Computed values

Task: estimate the SevenNet-0 (machine-learned potential) result for TaO2 (P-3m1) (remark: doubtful: it includes the strain energy of another functional's geometry).
Answer: E_f -2.37 eV atom⁻¹

Q: What does r²SCAN give for Ca2HfTiO6 (I4/m) (at 6 GPa)?
A: The atomic volume is 11.7 Å^3/atom.

Task: estimate the r²SCAN result for Rb2MgMnF6 (P4/mmm) (remark: not the ground state).
Answer: highest spin magnetic moment among all atomic sites 4.618 μB

Task: estimate the SevenNet-l3i5 (machine-learned potential) result for FeGaAl (P42/mmc) (remark: not the ground state).
Answer: atomic volume 15.4 Å^3/atom

Task: estimate the MS-B86bl result for ZrMnPt2 (Pmmm) (remark: not the ground state).
Answer: computed electronic band gap 0.00 eV

Task: estimate the LC-ωPBE result for Mg4Sn3GeAs8 (P1) (-1% uniaxial strain along [001]).
Answer: computed Eg (direct) 5.893 eV

Task: estimate the HSE06 result for AsF3 (P63/mmc).
Answer: computed Eg (direct) 4.951 eV and median photon energy of the optical transitions 8.245 eV

Task: estimate the SevenNet-l3i5 (machine-learned potential) result for SnGe3Se3Te (Amm2) (+2% biaxial strain in the (100) plane).
Answer: atomic volume 26.5 Å^3/atom

Task: estimate the PET-OMat-S (machine-learned potential) result for ScCoF6 (R-3).
Answer: stiffness matrix element C44 45.36 GPa, Poisson's ratio (Hill) 0.057, polycrystalline longitudinal elastic wave velocity vl 4.480 km s⁻¹, speed of sound (shear waves, polycrystal) 3.070 km s⁻¹ and ΘD (elastic) 419.6 K

In experiments on FePt (P4/mmm) at ambient pressure, the net moment is 1.7 μB/atom.
Task: estimate the HSE06 result for L10 FePt (P4/mmm) (at 4 GPa).
Answer: total magnetic moment per atom 1.80 μB/atom

Task: estimate the PBEsol+DMFT result for MnCr2SnSe6 (R3).
Answer: largest lasting magnetic moment of any d shell in the paramagnetic regime 4.321 μB and maximum instantaneous local moment of a d shell 4.382 μB

Task: estimate the rSCAN result for Rb2LiI3Br6 (C2/m) (remark: doubtful: it includes the strain energy of another functional's geometry).
Answer: E_f -1.06 eV atom⁻¹

Task: estimate the CAM-B3LYP result for SrMg3PbN4 (Cm).
Answer: computed electronic band gap 4.24 eV

Task: estimate the r²SCAN result for RuCo2CuNiAl5 (Amm2).
Answer: density of electronic states g(E) within roughly 0.2 eV on either side of the Fermi level 0.366 states/eV per atom

Q: What does HSE06 give for Cu3FeSe2S2 (Cmm2)?
A: The total magnetic moment per atom is 0.38 μB/atom.

Q: What does PET-OMAD-S (machine-learned potential) give for BeHgPbSe4 (I-4)?
A: The lowest ω_opt(Γ) (< 0 if imaginary) is 44.76 cm⁻¹.